formula	symmetry	case	functional	result	lab value
hexagonal CdCsBr₃	-	-	LDA	cell volume per atom 32 Å3/atom	CdCsBr3 (P63mc): volume = 34.87 Å³/atom (293 K, diffraction)
VGa₂PO₈	P-4	2/2 superlattice	MS0	E_onset (α = 10 μm⁻¹) 4.326 eV; R(589 nm) 6.785 %; RI at 589 nm 1.704; 589 nm extinction coefficient 0.000; RI at 193 nm 1.638; 193 nm extinction coefficient 0.643	-